MgY3N in Pm-3m / HSEsol / density of states within about 0.2 eV of the Fermi level: 0.947 states/eV per atom / shear modulus (Hill average): 51.12 GPa / Young's modulus (Hill average): 125.9 GPa / elastic constant C11: 129.8 GPa / elastic constant C12: 52.20 GPa / elastic constant C44: 61.49 GPa
RbPdO6Br in P312, on the lattice of CsPdO6Br / r2SCAN+D3(BJ)-ATM / calculated smallest direct gap: 1.942 eV
zinc blende CdS in F-43m / MACE-MPA-0 (machine-learned potential) / volume: 26.3 Å³/atom; vs experiment: volume = 24.81 Å³/atom (diffraction)
MgBeZn2Te4 in R3m / r2SCAN / mean electron effective mass: 0.15 m_e
InAsO4 in I4_1/amd / r2SCAN (remark: without LO-TO splitting) / highest zone-center phonon frequency: 892 cm-1
Ge2SSe in I4_1/amd / SCAN / volume: 20.9 Å³/atom
MgHgTe2 in C2/m / SG4 / lowest optical phonon at the zone centre (negative if imaginary): -25.23 cm⁻¹
LuMn2Si2 in I4/mmm / PBEsol / volume: 14.6 Å³/atom